Simulation summary

When Fe7GaAl4 (space group P-3m1) is calculated with PBEsol, the mean spin polarisation of a current that phonons alone scatter is 76 %, the largest spin polarisation along any direction of a current that phonons alone scatter is 83 %, the size of the mean spin polarisation of a current that phonons alone scatter is 76 % and the phonon-limited resistivity at 300 K along the best direction is 19.11 μΩ cm.
When MoTa2SeS5 (space group Cm) is calculated with the Boltzmann equation for a metal (on r2SCAN's electron-phonon coupling, with PBEsol's spin-orbit correction), the mean free path of electrons at 300 K in r2SCAN, with any correction for spin-orbit coupling is 1.1 nm, the phonon-limited resistivity at 300 K in r2SCAN, with any correction for spin-orbit coupling is 234.59 μΩ cm, the resistivity at 300 K of a square wire 8 nm wide in r2SCAN, with any correction for spin-orbit coupling is 168.0 μΩ cm, the Drude lifetime of the electrons at 300 K in r2SCAN, with any correction for spin-orbit coupling is 3.1 fs, the ratio of the highest to the lowest resistivity by direction is 96.74 and the phonon-limited resistivity at 300 K along the best direction is 156.49 μΩ cm.
When Cr4Cu3Se8 (space group Imm2) is calculated with r2SCAN, for the best-conducting or the mean polarisation (remark: above a zero of ε1 at 0.37 eV that is too damped to count), the energy of the lowest plasmon for the best-conducting or the mean polarisation is 18.95 eV.
When Zn3TeSe2 (space group Cc) is calculated with strained cells' stresses (r2SCAN+rVV10), the longitudinal modulus, as AMSET was given it is 99 GPa.
When ZrMg2N2 (space group P-3m1) is calculated with rev-vdW-DF2, the volume is 13.7 Å³/atom.
We ran r2SCAN+rVV10, for the best-conducting or the mean polarisation on Cd3Na (space group Fm-3m) and found that its energy of the lowest plasmon for the best-conducting or the mean polarisation is 8.26 eV.
We ran Boltzmann equation in r2SCAN on Ga5La3SiO14 (space group P3) and found that its mean width of the phonons, as a share of their frequency, at 300 K by the Boltzmann equation in r2SCAN is 8.18 %.
We ran r2SCAN+U on TcNiSb2O6 (space group C2/c) (remark: the magnetic order is undecided) and found that its net magnetic moment is 0.00 μB/atom.
When NaInS2 (space group I-42d) is calculated with r2SCAN+rVV10, the density is 3.27 g/cm³, the energy above competing phases is 68 meV/atom and the cohesive energy is 3.54 eV/atom.
We ran r2SCAN on Fe6VGe (space group R3m) and found that its shear modulus is 68 GPa and its Young's modulus is 179 GPa.
We ran r2SCAN+rVV10 on Be2Sn2As3P (space group C2) and found that its bulk modulus is 73 GPa.
When D019 SnFe3 (space group P63/mmc) is calculated with r2SCAN+DMFT at 600 K with a fixed double counting, the paramagnet's electronic thermal conductivity at 600 K by DMFT is 10.1 W/(m K).
We ran r2SCAN on TaCuSi (space group Pnma) and found that its density is 10.96 g/cm³, its energy above competing phases is 15 meV/atom, its cohesive energy is 5.93 eV/atom and its states at Fermi level is 0.09 per eV per atom.
When MoIn2O6 (space group P42/mnm) is calculated with r2SCAN+U, the bulk modulus is 190 GPa.
We ran isotropic Eliashberg theory in r2SCAN on NbThC2 (space group Pnma) and found that its superconducting temperature by isotropic Eliashberg theory in r2SCAN is 1.1 K.
We ran r2SCAN on MnMgSi (space group P4/nmm) and found that its shear modulus is 48 GPa and its Young's modulus is 118 GPa.
We ran G0W0 from r2SCAN on InMg2SbN4 (space group Pmn21) (start: r²SCAN) and found that its least direct gap by G0W0 from r2SCAN is 2.52 eV and its excess of the least direct gap over the band gap by G0W0 from r2SCAN is 0.00 eV.
We ran r2SCAN on Sc6AsS5 (space group C2/m) and found that its volume is 18.1 Å³/atom.
When TbRb5O4 (space group Pmmn) is calculated with r2SCAN+rVV10, the density is 4.36 g/cm³ and the energy above competing phases is 24 meV/atom.
We ran r2SCAN, with independent particles on Mn3Al5 (space group P4/mmm) and found that its film's extinction coefficient k at 193 nm is 2.37 and its film's refractive index n at 193 nm is 1.15.
We ran HSE06+D3 on InSiS3 (space group P-31m) and found that its mean lattice thermal conductivity with one isotope of each element at 300 K by the Boltzmann equation in HSE06 is 5.53 W/(m K).
We ran HSE06 on BaSi2-type SrGe2 and found that its complexity factor of the electrons in HSE06 is 5.2, its electron mass in HSE06, in the lightest direction is 0.20 mₑ, its electron mass in HSE06, in the heaviest direction is 1.70 mₑ, its least vertical distance from the electrons' band to the next, near its edge, in HSE06 is 0.00 eV, its assured complexity factor of the electrons in HSE06 is 5.1 and its assured density-of-states mass of the electrons in HSE06 is 1.17 mₑ.
When MgGa (space group I41/a) is calculated with r2SCAN, the formation energy is -0.17 eV/atom. As measured, it has a formation enthalpy of -21.07 kJ/mol (derived from measured fusion and liquid mixing enthalpies, fusion and mixing calorimetry).
We ran r2SCAN on GaInZn4O7 (space group P63/mmc) and found that its net magnetic moment is 0.00 μB/atom.
We ran HSE06 on SrRh2O4 (space group Pnma) and found that its lattice thermal conductivity in its best direction at 300 K by the Boltzmann equation in HSE06 is 50.18 W/(m K) and its rise in the lattice thermal conductivity in HSE06 at 300 K with one isotope of each element is 0.95 %.
We ran r2SCAN on Al2Ir3Ti (space group C2/m) and found that its density is 13.42 g/cm³, its cohesive energy is 6.58 eV/atom and its states at Fermi level is 0.235 per eV per atom.
When the (110) face of Mn5V3Ti4 (space group Amm2) is calculated with r2SCAN, the surface energy is 2.27 J/m2.
When FeBi2Te4 (space group Pnma) is calculated with r2SCAN, the formation energy is -0.11 eV/atom.
We ran r2SCAN+U on Mn3NiY4O12 (space group P-1) and found that its density is 5.77 g/cm³ and its energy above competing phases is 8 meV/atom.
When In5AgTe8 (space group P-42m) (temperature: 300) is calculated with HSE06, the lattice thermal conductivity in its best direction at 300 K by the Boltzmann equation in HSE06 is 2.47 W/(m K), the mean lattice thermal conductivity with one isotope of each element at 300 K by the Boltzmann equation in HSE06 is 2.09 W/(m K), the share of the heat-carrying phonons' scattering that is by four-phonon collisions at 300 K by the Boltzmann equation in HSE06 is 16.5 %, the free path beyond which half of the heat is carried at 300 K by the Boltzmann equation in HSE06 is 57.2 nm, the lattice thermal conductivity along a at 300 K by the Boltzmann equation in HSE06 is 2.47 W/(m K) and the lattice thermal conductivity along b at 300 K by the Boltzmann equation in HSE06 is 2.47 W/(m K). Measurements on In5AgTe8 (P-42m) find a thermal conductivity of 1.08 W/(m K) (polycrystal, 295 K, laser flash).
We ran r2SCAN+rVV10 on the (0001) surface of Ni3In2S2 (space group R-3m) (no spin) and found that its work function is 4.81 eV.
When PbNiF6 (space group R-3) is calculated with r2SCAN+U, the share of the positive part of the expansion at 300 K that modes with a negative Grüneisen parameter cancel, by r2SCAN+U is 1 %, the highest thermal expansion in any direction at 300 K by r2SCAN+U is 32.1 10⁻⁶/K, the lowest thermal expansion in any direction at 300 K by r2SCAN+U is 0.9 10⁻⁶/K and the thermal expansion along the least expanding axis at 300 K by r2SCAN+U is 0.9 10⁻⁶/K.